Calculated properties

Within PET-OMat-S (machine-learned potential), monoclinic BiSb3Se3Te3 (space group Cm) is found to have a cell volume per atom of 33.4 Å^3/atom.
tetragonal TlKI2 (space group P4/mmm) was studied in PET-OMat-S (machine-learned potential), where its cell volume per atom equals 40.2 Å^3/atom.
tetragonal TiHfPb2O6 (space group I4mm) was studied in PET-OMat-S (machine-learned potential), where its cell volume per atom equals 13.7 Å^3/atom.
Within PET-OMat-S (machine-learned potential), IrPd3 (space group P-3m1) is found to have a cell volume per atom of 15.0 Å^3/atom.
Within PBE, tetragonal Sn2TeSe (space group P4/mmm) is found to have a cell volume per atom of 30.4 Å^3/atom.
trigonal B6PN5 (space group P31m) was studied in PBEsol, where its cell volume per atom equals 6.8 Å^3/atom.
monoclinic MoTi3ZrHfN6 (space group Cm) was studied in r²SCAN, where its cell volume per atom equals 10.4 Å^3/atom.
monoclinic In2GaB3Al2P8 (space group Pm) was studied in r²SCAN, where its cell volume per atom equals 18.0 Å^3/atom.
SnBiSbTe4 (space group C2/m) was studied in r²SCAN, where its cell volume per atom equals 32.6 Å^3/atom.
Within PBE, Ta3MoGe4Si4 (space group I4mm) is found to have a cell volume per atom of 15.3 Å^3/atom.
Within PET-OMAD-S (machine-learned potential), SrAg2 (space group Imma) is found to have a cell volume per atom of 24.5 Å^3/atom. Experiment gives it a volume of 25.57 Å³/atom (diffraction).
Fe3CoB4 (space group Pmn21) was studied in PBEsol, where its cell volume per atom equals 7.7 Å^3/atom.
Within LDA, rhombohedral MgGaInO4 (space group R3m) is found to have a cell volume per atom of 11.5 Å^3/atom.
trigonal Zn2MgCd3S4Se2 (space group P3m1) was studied in PBE, where its cell volume per atom equals 24.8 Å^3/atom.
Within PBE+U, monoclinic TiZrO4 (space group P21) is found to have a cell volume per atom of 11.1 Å^3/atom.
ZnCd3Te2Se2 (space group Cmm2) was studied in LDA, where its cell volume per atom equals 28.4 Å^3/atom.
monoclinic Cr2Ti3N5 (space group C2/m) was studied in PBEsol, where its cell volume per atom equals 8.9 Å^3/atom.
Within r²SCAN, GePbSi2C3Sn (space group Pm) is found to have a cell volume per atom of 16.0 Å^3/atom.
orthorhombic Nb3TaN4 (space group Pmm2) was studied in PBEsol, where its cell volume per atom equals 10.6 Å^3/atom.
Mn4SbAs3 (space group P-6m2) was studied in PBE, where its cell volume per atom equals 17.1 Å^3/atom.
Within PET-OMAD-S (machine-learned potential), trigonal Zn3CdO4 (space group P3m1) is found to have a cell volume per atom of 12.8 Å^3/atom.
ω-Ti was studied in PET-OMat-S (machine-learned potential), where its cell volume per atom equals 17.1 Å^3/atom. In experiments on Ti (P63/mmc), the volume is 17.66 Å³/atom (diffraction).
monoclinic SiGe2S6 (space group C2) was studied in PBEsol, where its cell volume per atom equals 22.0 Å^3/atom.
Within optB88-vdW, bcc Na is found to have a cell volume per atom of 35.7 Å^3/atom. Experiment gives Na (Im-3m) a volume of 39.49 Å³/atom (293 K, diffraction).